DFT results

## (As4S5)(S8)3 (P1)
r2SCAN+rVV10 results
cell volume per atom: 26.8 Å³/atom

## RbNi3In4 (R-3m)
r2SCAN+rVV10 results
cell volume per atom: 21.9 Å³/atom

## dibarium ferrite (Cccm, no. 66)
r2SCAN+U results
cell volume per atom: 14.7 Å³/atom

## CuNi2ScTe8 (P-3m1, no. 164)
r2SCAN+rVV10 results
cell volume per atom: 24.4 Å³/atom

## Ca7Ta16TeO48 (Cm, no. 8)
r2SCANh results
cell volume per atom: 13.0 Å³/atom

## UCo2Ni3 (R3m, no. 160)
r2SCAN meta-GGA results
cell volume per atom: 12.9 Å³/atom

## AgBi15O8F32 (P1, no. 1)
r2SCAN+rVV10 results
cell volume per atom: 13.7 Å³/atom

## diopside (CaMgSi2O6) (C2/c)
r2SCAN+rVV10 results
cell volume per atom: 10.9 Å³/atom
experiment: volume = 10.93 Å³/atom (10 K, diffraction)